Computed values

We ran r²SCAN+rVV10 on orthorhombic RbHg2InSe4 in I222 and found that its calculated band gap is 1.63 eV.
We ran PBEsol on tetragonal CaPdNiP2 in I-4m2 (+2.4% uniaxial strain along [001]) and found that its calculated band gap is 0.00 eV.
We ran HSE12s on monoclinic Ca2Fe2Ge2C in C2/m and found that its calculated band gap is 0.00 eV.
We ran HSE06 on wolframite-type zinc molybdate (-4.5% biaxial strain in the (100) plane, other dimensions held) and found that its calculated band gap is 3.67 eV. Measurements on unstrained ZnMoO4 (P2/c) find a band gap of 3.17 eV (powder, diffuse reflectance).
We ran LDA on rhombohedral BaLaNO in R3m and found that its calculated band gap is 0.89 eV.
We ran HSE06 on tetragonal CsK2SbO4 in I-42m (at 5 GPa) and found that its calculated band gap is 4.84 eV.
When cubic Cs2NaAsF6 in Fm-3m is calculated with DD-RSH-CAM, the calculated band gap is 8.40 eV.
When RbAlS2 in Ama2 is calculated with PBEsol, the calculated band gap is 3.20 eV.